Computed values

| crystal | symmetry | case | functional | result | experiment |
|---|---|---|---|---|---|
| trigonal YScN₂ | #156 | - | PBEsol | formation energy -1.8 eV/atom | - |
| trigonal HfMoN | #156 | on the lattice of HfMoC | PBEsol | resistivity–mean free path product in the basal plane 14.12 10⁻¹⁶ Ω m²; ρλ along the c-axis 13.63 10⁻¹⁶ Ω m² | - |
| sphalerite (ZnS) | - | +2.4% biaxial strain in the (001) plane | Stillinger-Weber (force field) | volume per atom 20 Å^3/atom | unstrained ZnS (F-43m): volume = 20.51 Å³/atom (diffraction) |
| fluorite CdF₂ | - | at 5 GPa | PBEsol | reciprocal of the direction-averaged inverse hole effective mass 2.778 m0; G_H 35.57 GPa; E_VRH 98.02 GPa; elastic modulus C11 208.3 GPa; elastic modulus C12 96.57 GPa | CdF2 (Fm-3m) at ambient pressure: shear modulus = 33 GPa, C11 = 182.7 GPa; CdF2 (fluorite, Fm-3m) at ambient pressure: C12 = 68 GPa (single crystal, 300 K, ultrasonic) |